Task: estimate the DFT (LDA) result for orthorhombic Si6Ta2Ti (space group C222).
Answer: volume per atom 14.0 Å^3/atom

Q: What does DFT-PBEsol give for calcite-type CFeO3 (uniaxially strained by +3% along [1-100])?
A: The volume per atom is 9.5 Å^3/atom.
In experiments on unstrained CFeO3 (R-3c), the volume is 9.76 Å³/atom (diffraction).

Task: estimate the WC result for tetragonal AgIS4 (space group I41/a).
Answer: volume per atom 26.8 Å^3/atom

Q: What does PET-OMat-S (machine-learned potential) give for karrooite (MgO5Ti2) (space group Cmcm) (at 6 gigapascals)?
A: The volume per atom is 11.3 Å^3/atom.
As measured, MgO5Ti2 (Cmcm) at ambient pressure has a volume of 11.37 Å³/atom (diffraction).

Q: What does AM05 give for Hf2GeSiO8 (space group P-4m2)?
A: The volume per atom is 24.3 Å^3/atom.

Task: estimate the DFT-PBE result for CoO2Pt delafossite (biaxially strained by -1.5% in the (0001) plane).
Answer: volume per atom 10.3 Å^3/atom

Task: estimate the rigid-ion Morse (force field) result for tetragonal O4SiZr (space group P-421m).
Answer: volume per atom 10.5 Å^3/atom
When O4SiZr (I41/amd) is measured, the volume is 10.97 Å³/atom (diffraction).

Q: What does DFT-PBE give for orthorhombic HfO4V (space group Cmmm) (uniaxially strained by -1% along [001])?
A: The volume per atom is 11.4 Å^3/atom.

Task: estimate the DFT-PBEsol result for orthorhombic B3C5Rb (space group Amm2).
Answer: volume per atom 14.9 Å^3/atom

Q: What does DFT-r2SCAN give for rhombohedral HfO2Sr (space group R3m) (remark: doubtful)?
A: The volume per atom is 18.6 Å^3/atom.

Q: What does PET-MAD-S 1.6 (machine-learned potential) give for HgZn2Sn3P6 (space group P-4m2) (+1% biaxial strain in the (110) plane)?
A: The volume per atom is 23.8 Å^3/atom.

Q: What does rVV10 give for trigonal Au3Co2In3 (space group P3m1)?
A: The volume per atom is 21.6 Å^3/atom.

Q: What does rigid-ion Morse (force field) give for orthorhombic GeO6Si2 (space group C222) (biaxially strained by -1.6% in the (001) plane)?
A: The volume per atom is 14.7 Å^3/atom.

Q: What does DFT-PBEsol give for Mo2Cr2CN3 (space group P3m1)?
A: The volume per atom is 9.0 Å^3/atom.

Task: estimate the DFT-PBEsol result for trigonal GeSn2Te3 (space group P-3m1).
Answer: volume per atom 29.3 Å^3/atom

Q: What does DFT-PBE give for monoclinic GeN4Si2 (space group P21/m) (biaxially strained by +2% in the (001) plane)?
A: The volume per atom is 11.6 Å^3/atom.

Q: What does PBE+D3(BJ) give for NbWMo2Se8 (space group P3m1)?
A: The volume per atom is 20.0 Å^3/atom.

Q: What does DFT-PBEsol give for orthorhombic CCr2MoN2 (space group Amm2) (at 2 gigapascals)?
A: The volume per atom is 8.6 Å^3/atom.

Task: estimate the DFT-r2SCAN result for rhombohedral Al2LaO6Y (space group R32).
Answer: volume per atom 10.5 Å^3/atom

Q: What does DFT-PBE give for hexagonal WSi2 (space group P6222)?
A: The volume per atom is 13.6 Å^3/atom.
When WSi2 (I4/mmm) is measured, the volume is 13.48 Å³/atom (diffraction).

Task: estimate the EAM (force field) result for orthorhombic Co2Fe3Ni (space group Cmmm) (biaxially strained by +0.75% in the (010) plane) (remark: doubtful: it relaxed to a cell whose proportions differ from the given one's by over 8%).
Answer: volume per atom 11.5 Å^3/atom

Task: estimate the DFT-PBE result for Li2NbBiO6 (space group R-3) (+2.25% biaxial strain in the (0001) plane).
Answer: volume per atom 11.9 Å^3/atom

Task: estimate the PET-OMAD-S (machine-learned potential) result for hexagonal CuLi2RbS2 (space group P-6m2).
Answer: volume per atom 19.3 Å^3/atom

Task: estimate the PBE+U result for tetragonal Ga12Gd2Pd (space group P4/nbm).
Answer: volume per atom 19.5 Å^3/atom

Q: What does revPBE+D3(BJ) give for zinc-blende ZnS (space group F-43m)?
A: The volume per atom is 19.2 Å^3/atom.
In experiments on it, the volume is 19.84 Å³/atom (diffraction).

Q: What does DFT (LDA) give for hexagonal ordered Si0.5Sn0.5 (space group P63/mmc)?
A: The volume per atom is 21.8 Å^3/atom.

Q: What does rev-vdW-DF2 give for SnWS4 (space group P2/m) (at 2 GPa)?
A: The volume per atom is 20.0 Å^3/atom.

Q: What does DFT-PBE give for Sr2ZrO4 (space group Pbam) (+1% biaxial strain in the (010) plane)?
A: The volume per atom is 15.5 Å^3/atom.

Task: estimate the SevenNet-l3i5 (machine-learned potential) result for monoclinic ordered Ge0.25Si0.75O2 (space group C2/m) (uniaxially strained by -1% along [001]).
Answer: volume per atom 8.4 Å^3/atom

Q: What does DFT-PBE give for tetragonal ordered CaZr0.5Ti0.5O3 (space group I4/m)?
A: The volume per atom is 12.4 Å^3/atom.

Task: estimate the DFT-PBEsol result for tetragonal ordered PbZr0.5Ti0.5O3 (space group P4/mmm).
Answer: volume per atom 13.1 Å^3/atom

Task: estimate the DFT-PBE result for monoclinic ordered Ga0.5Al0.5As (space group Cm).
Answer: volume per atom 23.6 Å^3/atom